Computed values

Q: What does DFT (r2SCAN) give for HfSe₃ (space group P2₁/m) (-2% biaxial strain in the (001) plane)?
A: The calculated band gap is 0.17 eV.
In experiments on unstrained HfSe3 (P21/m), the band gap is 1.02 eV.

Q: What does DFT (PBEsol) give for GaInSc₂N₄ (space group Ima2) (at 2.5 GPa)?
A: The calculated band gap is 1.93 eV.

Task: estimate the hybrid DFT (HSE06) result for Co2HfGe2 (space group I4/mmm) (remark: doubtful: it includes the strain energy of another functional's geometry).
Answer: energy of formation -0.26 eV/atom

Q: What does hybrid DFT (HSE06) give for C₂₀H₁₄MnS₁₀ (space group P1̄) (remark: doubtful: the gap is so narrow that the bands may be inverted)?
A: The hole mass (harmonic mean over directions) is 1.036 m_e.

Q: What does r²SCAN+rVV10+SOC give for C₁₆H₁₁IO (space group P1)?
A: The volume is 10.8 Å³/atom.

Q: What does rVV10 give for C₁₂H₁₆Cl₄N₂O₆Pt (space group P1̄) (at 4 GPa)?
A: The mean electron mass is 1.54 m_e.

Task: estimate the r²SCAN+rVV10 result for Al₂CuNi₃ (space group P3m1).
Answer: density of states within about 0.2 eV of the Fermi level 0.678 states/eV per atom

Task: estimate the hybrid DFT (HSE06) result for BaLaMn2S5 (space group P4/mmm) (at 8 GPa).
Answer: net moment 0.96 μB/atom

Q: What does DFT (PBEsol) give for Tl₆Pd (space group P4/mmm)?
A: The volume is 26.7 Å³/atom.

Task: estimate the vdW-DF-cx result for MoZr₄N₄ (space group I4/m).
Answer: density of states within about 0.2 eV of the Fermi level 0.241 states/eV per atom

Q: What does r²SCAN+D3(BJ) give for MoSe₂ (space group P6̄m2) (at 1 GPa)?
A: The hole mass (harmonic mean over directions) is 1.179 m_e and the median energy of the optical transitions is 3.898 eV.
In experiments on MoSe2 (phase not stated), the hole mass is 0.67 m_e (monolayer, spin-resolved, lighter of two spin-split valence bands).

Task: estimate the EAM (force field) result for W₄Ta₃ (space group R3m).
Answer: elastic constant C44 104.4 GPa, Poisson's ratio (Hill average) 0.308, longitudinal speed of sound in a polycrystal 4.709 km/s, transverse speed of sound in a polycrystal 2.481 km/s and elastic Debye temperature 323.4 K

Q: What does DFT (PBEsol) give for Na₂CsCl₃ (space group P3̄m1)?
A: The lowest optical phonon at the zone centre (negative if imaginary) is 59.56 cm⁻¹, the mean electronic relative permittivity is 2.647, the long-wavelength refractive index (mean over directions) is 1.627 and the birefringence (extraordinary less ordinary index) is 0.022.

Task: estimate the DFT (r2SCAN) result for Ga₂HgS₂Se₂ (space group P1).
Answer: calculated smallest direct gap 1.646 eV

Q: What does DFT (PBEsol) give for CoRhMnSi (space group F4̄3m) (-2% biaxial strain in the (001) plane)?
A: The volume is 11.8 Å³/atom.

Task: estimate the BLYP result for Zn₂LaSrSi₂ (space group P3̄m1).
Answer: volume 24.6 Å³/atom

Q: What does DFT (r2SCAN) give for BiZrSc (space group P4/nmm)?
A: The lowest optical phonon at the zone centre (negative if imaginary) is 64.43 cm⁻¹.

Task: estimate the DFT (PBEsol) result for rutile MoO₂ (space group P4₂/mnm) (+0.75% biaxial strain in the (110) plane).
Answer: density of states within about 0.2 eV of the Fermi level 0.469 states/eV per atom, spin polarisation near the Fermi level 37.17 %, largest spin moment on one atom 1.258 μB, energy relative to the unstrained cell 1.999 meV/atom and mean in-plane stress, positive in tension 4.139 GPa

Q: What does LDA+U give for Pb₂TiLiO₆ (space group I4/m)?
A: The density of states within about 0.2 eV of the Fermi level is 0.314 states/eV per atom.

Task: estimate the DFT-LDA result for Ca₂Cs₄Cl₄IBr₃ (space group Amm2) (remark: doubtful).
Answer: hole mass (harmonic mean over directions) 1.691 m_e

Q: What does AM05 give for SnNiAuAg (space group P3m1) (at 10 GPa) (remark: doubtful)?
A: The mean Fermi velocity is 6.043 10⁵ m/s.

Q: What does DFT-LDA give for AgBC4N4 (space group P-43m) (remark: doubtful)?
A: The hole mass (harmonic mean over directions) is 5.315 m_e.

Task: estimate the DFT (r2SCAN) result for WTiSn2Se8 (space group C2/m) (+1% biaxial strain in the (001) plane, other dimensions held).
Answer: calculated band gap 0.00 eV

Task: estimate the M06 result for ZnCu₂GeS₄ (space group Ama2).
Answer: onset of strong absorption (10 per μm) 3.027 eV, reflectance at 589 nm 21.94 %, refractive index at 589 nm 2.762, extinction coefficient at 589 nm 0.000, refractive index at 193 nm 2.696 and extinction coefficient at 193 nm 1.277
Measurements on ZnCu2GeS4 (phase not stated) find a refractive index of 2.65 (at 886 nm, at photon energy 1.4 eV).